Computed values

Formula & Symmetry & System & Functional & Remark & Result & lab value \\
\hline
RuIrO₄ & Cmmm & - & optB88-vdW & - & density of states within about 0.4 eV of the Fermi energy 0.505 states/eV per atom; mixing energy relative to RuO₂ and IrO₂ in the P42/mnm structure -13.76 meV/atom & - \\
InHgPt & P3m1 & Si_{In} (site 3 of 3), on 1 of 12 sublattice sites & PBEsol & - & density of states within about 0.4 eV of the Fermi energy 0.365 states/eV per atom & - \\
RuBr3 & P63/mcm & neutral Ru vacancy, 24-atom cell & PBE & doubtful & density of states within about 0.4 eV of the Fermi energy 0.845 states/eV per atom & - \\
NbVO₄ & Imm2 & N_{O} (next to 1 Nb and 1 V), dopant: N, 25% & r2SCAN & - & density of states within about 0.4 eV of the Fermi energy 0.129 states/eV per atom; degree of spin polarisation around EF 96.75 %; total magnetic moment per cell 1 μ_B; largest single-site spin moment (m_max) 0.703 μ_B & - \\
Zr3NbC4 & R-3m & Hf substituting for Nb, 1 in 4 & PBEsol & - & density of states within about 0.4 eV of the Fermi energy 0.224 states/eV per atom & - \\
Ta₄CP₃ & Pm3̄m & - & r2SCAN & - & density of states within about 0.4 eV of the Fermi energy 0.523 states/eV per atom & - \\
SnGe5Si2 & Cm & In substituting for Ge (site 2 of 3), 20% In & rSCAN & - & density of states within about 0.4 eV of the Fermi energy 0.311 states/eV per atom & - \\
NbZr₃Hf₂N₆ & P2/m & Oᵢ[0], supercell size: 24 atoms & r2SCAN & - & density of states within about 0.4 eV of the Fermi energy 0.267 states/eV per atom & - \\
dicobalt boride (Co₂B) & I4/mcm & - & LDA & - & density of states within about 0.4 eV of the Fermi energy 1.132 states/eV per atom; degree of spin polarisation around EF -46.41 %; largest single-site spin moment (m_max) 0.911 μ_B & ordered moment 0.764 μB (for Co, saturation magnetization) \\
ordered W₀.₅Mo₀.₅Te₂ & - & As_{Te} (site 4 of 4) in a sheet, dopant: As, 12.5% & PBE & - & density of states within about 0.4 eV of the Fermi energy 0.332 states/eV per atom & - \\
Ta3NbSe8 & P-6m2 & neutral Se vacancy (site 4 of 4), 36-atom cell & PBE+D3(BJ) & - & density of states within about 0.4 eV of the Fermi energy 0.511 states/eV per atom & - \\
ordered Sn₀.₅Ge₀.₂Si₀.₃ & R3m & Tl_{Sn} (site 2 of 5), dopant: Tl, 6.67% & PBEsol & - & density of states within about 0.4 eV of the Fermi energy 0.194 states/eV per atom & - \\
Hf2Ti2AlN3 & P63/mmc & Zr substituting for Hf, 25% Zr & r2SCAN & - & density of states within about 0.4 eV of the Fermi energy 0.269 states/eV per atom & - \\
ZrHf₂STe₅ & Cm & - & LDA & - & density of states within about 0.4 eV of the Fermi energy 0.280 states/eV per atom & - \\
ordered Al₀.₇₅In₀.₂₅ & R3̄m & Sn_{In}, 11.1% Sn doping, -1.5% biaxial strain in the (111) plane & r2SCAN & - & density of states within about 0.4 eV of the Fermi energy 0.400 states/eV per atom & - \\
TaNbC & P3m1 & - & PBE & - & density of states within about 0.4 eV of the Fermi energy 0.373 states/eV per atom & - \\
AlNiCoRu & F4̄3m & - & MS2 & - & density of states within about 0.4 eV of the Fermi energy 0.683 states/eV per atom; degree of spin polarisation around EF 17.09 %; largest single-site spin moment (m_max) 1.282 μ_B & - \\
Zr₆CN₃ & R3 & V_{N}[0] (site 1 of 3), supercell size: 30 atoms & r2SCAN & - & density of states within about 0.4 eV of the Fermi energy 0.577 states/eV per atom & - \\
W₃TaSe₄Te₄ & P3m1 & Te_{Se}[0] (site 1 of 4), supercell size: 36 atoms & rVV10 & - & density of states within about 0.4 eV of the Fermi energy 0.252 states/eV per atom & - \\
Si4Ge3C & P-43m & neutral C-on-Ge antisite, 32-atom cell & PBE & - & density of states within about 0.4 eV of the Fermi energy 0.111 states/eV per atom & - \\
Ti₂CN & Pmmn & V_{C}[0], supercell size: 32 atoms & r²SCAN+rVV10 & - & density of states within about 0.4 eV of the Fermi energy 0.310 states/eV per atom & - \\
CoFe₇ & Im3̄m & - & PBE & - & density of states within about 0.4 eV of the Fermi energy 0.780 states/eV per atom; degree of spin polarisation around EF 12.51 %; largest single-site spin moment (m_max) 2.443 μ_B & - \\
VMoW₂S₈ & Pmm2 & Bi_{W} (site 2 of 2), on 1 of 4 sublattice sites & LDA & doubtful: the average over energy may be far from the value at the Fermi level itself, and can even change the other way & density of states within about 0.4 eV of the Fermi energy 0.279 states/eV per atom & - \\
ordered W₀.₅Mo₀.₅Al₅ & P312 & Pb_{Al} (site 3 of 5), on 1 of 30 sublattice sites & PBE & - & density of states within about 0.4 eV of the Fermi energy 0.200 states/eV per atom & - \\